Calculated properties

Compound; Symmetry; Theory; Remark; Average volume per atom [Å³/atom]; lab value
CoAlGe (cobalt aluminum germanide); P4/nmm; PET-OMat-S (machine-learned potential); -; 15.0; -
ordered In0.5Ga0.5P; P3m1; DFT (r2SCAN); -; 22.9; -
BeHg3S4; P-43m; DFT (r2SCAN); -; 22.6; -
Ba3Hf3As2P4; P-1; DFT (r2SCAN); -; 25.2; -
Hf3TaSb4 (hafnium tantalum antimonide); R3; HISS; -; 21.1; -
Mn2As2O7; C2/m; hybrid DFT (HSE06); not the ground state; 12.7; volume = 12.57 Å³/atom (295 K, diffraction)
Pt5Ni; Pm; MACE-MPA-0 (machine-learned potential); -; 15.1; -
Sc2RhGeSi; C2/m; MACE-MPA-0 (machine-learned potential); -; 17.5; -
Al5P4As; Cm; MACE-MPA-0 (machine-learned potential); -; 21.1; -
Cs2PbF2Cl2; I4/mmm; PET-MAD-S 1.6 (machine-learned potential); -; 29.7; -
LiFeTi2O6; R3; hybrid DFT (HSE06); not the ground state; 10.0; -
Fe6Mn2Co; R-3; hybrid DFT (HSE06); doubtful; 13.4; -
PdTeO3; C2/m; vdW-DF3-opt1; -; 13.4; -
Ba4SbBr5; C2/m; PET-OMAD-S (machine-learned potential); -; 39.1; -
AtBr2Cl; Cmc21; SCAN+rVV10; -; 33.3; -
Pd-Ni compound PdNi; C2/m; DFT-PBEsol; -; 12.6; -